DFT results

We ran PBEsol on CdHgSSe in P3m1 (-1% biaxial strain in the (0001) plane) (remark: without LO-TO splitting) and found that its highest zone-center phonon is 260 cm-1.
We ran PET-MAD-S 1.6 (machine-learned potential) on Ge4As2BrI in Cm, #8 (remark: without LO-TO splitting) and found that its highest zone-center phonon is 188 cm-1.
We ran LDA on tetragonal SiS2 in I-42d (remark: without LO-TO splitting) and found that its highest zone-center phonon is 546 cm-1. When SiS2 (bulk chain structure of edge-sharing tetrahedra, Ibam) is measured, the highest zone-centre phonon is 630 cm⁻¹ (Raman).
We ran PET-OMat-S (machine-learned potential) on HfZr2Fe in P4/mmm, #123 (remark: without LO-TO splitting) and found that its highest zone-center phonon is 211 cm-1.
We ran SevenNet-l3i5 (machine-learned potential) on Hf4CrN5 in I4/m, #87 (remark: without LO-TO splitting) and found that its highest zone-center phonon is 456 cm-1.
We ran r²SCAN on NaMgAs in P4/nmm, #129 (uniaxial [100] strain of -0.5%) (remark: without LO-TO splitting) and found that its highest zone-center phonon is 317 cm-1.
When a two-dimensional structure of GaS (uniaxial strain of +1% in the sheet plane, transverse to the shortest primitive vector, no Poisson relaxation) is calculated with RPBE (remark: without LO-TO splitting), the highest zone-center phonon is 344 cm-1.
When dhcp Al in P6_3/mmc, #194 (+2% (0001) biaxial strain) is calculated with EAM (force field) (remark: without LO-TO splitting), the highest zone-center phonon is 315 cm-1.
When SiGe in Ama2 is calculated with PBEsol (remark: without LO-TO splitting), the highest zone-center phonon is 469 cm-1. As measured, Si0.5Ge0.5 (diamond-type random alloy, Fd-3m) has a highest zone-centre phonon of 490 cm⁻¹ (film, 300 K, Raman scattering).
When In3GaAs4 in R3m, #160 is calculated with MACE-MPA-0 (machine-learned potential) (remark: without LO-TO splitting), the highest zone-center phonon is 233 cm-1.
When Y4GaN5 in R-3m, #166 is calculated with MACE-MPA-0 (machine-learned potential) (remark: without LO-TO splitting), the highest zone-center phonon is 555 cm-1.
We ran PBEsol on GaAlNP in P3m1, #156 (uniaxial [11-20] strain of -1.2%) (remark: without LO-TO splitting) and found that its highest zone-center phonon is 665 cm-1.